Simulation summary

1. tetragonal B3N2Sb (space group I-4m2): AM05 D(E) averaged from about 0.2 eV below to about 0.2 eV above EF 0.209 states/eV per atom
2. fluorite-type CoSi2: RPBE atomic volume 13.0 Å3/atom [lab value: volume 12.87 Å³/atom (diffraction)]
3. orthorhombic Cu2TaTi (space group Pmmm): revPBE atomic volume 14.9 Å3/atom
4. tetragonal W2VTa (space group P4/mmm): DFT-r2SCAN atomic volume 15.7 Å3/atom